Simulation summary

r2SCAN predicts that Pa2InGe2 (P4/mbm) has a volume of 23 Å³ per atom. HSE06 gives Br3 Li1 Pb1 (R-3) a calculated least direct gap of 3.95 eV. PBE gives Ge1 Mo1 Ru1 (F-43m) a magnetic moment of 0.0 μB per atom. r2SCAN gives InCl (P4/nmm) an exfoliation energy of 10.6 meV/Å². PBE gives Ge1 Mn1 Ni1 (P4/nmm) a formation energy of -0.2 eV per atom. PBE gives Ba3 Bi2 Mg1 (I4/mmm) a density of 5.81 g/cm³, an energy above competing phases of 129 meV/atom, a cohesive energy of 2.70 eV/atom and a states at Fermi level of 0.89 per eV per atom. r2SCAN+D4 gives bromine monochloride (Cmcm) a formation energy of -0.1 eV per atom. r2SCAN gives B2 Co4 Hf2 Ni1 Ti1 (P4/mbm) a volume of 12 Å³ per atom. r2SCAN gives Hg1 K1 Na1 Te2 (P3m1) a density of 4.99 g/cm³, an energy above competing phases of 16 meV/atom and a cohesive energy of 2.21 eV/atom. r2SCAN gives NbSn12 (Cmmm) (remark: the magnetic order is undecided) a largest atomic moment of 0.27 μB, a magnetisation of 0.00 T, a size of the spin polarisation at Fermi level of 0.0 % and a lead of parallel spins over the best other order of -3 meV per magnetic atom. PBE predicts that Cl6 Ti1 V1 (Pnn2) has a density of 2.63 g/cm³, an energy above competing phases of 34 meV/atom and a cohesive energy of 3.87 eV/atom. r2SCAN+D4 gives antimony sulfobromide (P3m1) a volume of 28 Å³ per atom. When SbSBr (Pnma) is measured, the volume is 26.01 Å³/atom (diffraction). r2SCAN predicts that In2 O12 Te1 Ti3 (C2) has a bulk modulus of 175 GPa. a study of an altermagnet's splitting in HSE06 (with r2SCAN+U+rVV10's k-mesh correction) gives Co2O(SO4) (I41/amd) a mean altermagnetic splitting in HSE06 of 0.054 eV. r2SCAN+rVV10 gives Eu3 I8 Sn1 (Pm) a density of 5.95 g/cm³, an energy above competing phases of 33 meV/atom and a cohesive energy of 3.35 eV/atom. PBE predicts that zirconium oxysulfide (Pmmn) has a magnetic moment of 0.0 μB per atom. PBE predicts that Bi2O3 (Pnma) has a formation energy of -1.1 eV per atom. In experiments on Bi2O3 (P21/c), the formation enthalpy is -570.7 kJ/mol (298 K). r2SCAN+rVV10 gives Na1 S2 V1 (Cm) a density of 3.25 g/cm³, an energy above competing phases of -54 meV/atom and a cohesive energy of 4.40 eV/atom. HSE06 gives Lu2Hf2O7 (C2/m) a calculated band gap of 5.1 eV. r2SCAN+rVV10 predicts that NaNiAsO4 (R-3) has a largest atomic moment of 1.66 μB, a magnetisation of 0.00 T and a lead of parallel spins over the best other order of -5 meV per magnetic atom. HSE06 predicts that Cd1 Hf2 O6 Sr1 (R3) has a calculated least direct gap of 4.51 eV. r2SCAN predicts that Os3Al5 (P4/mmm) has a volume of 14 Å³ per atom. r2SCAN+rVV10 gives As1 Cs1 Mg1 (P2₁3) a volume of 33 Å³ per atom. PBEsol predicts that aluminum fluoride (P4₂/mnm) has a volume of 10 Å³ per atom. In experiments on AlF3 (R-3c), the volume is 10.92 Å³/atom (diffraction).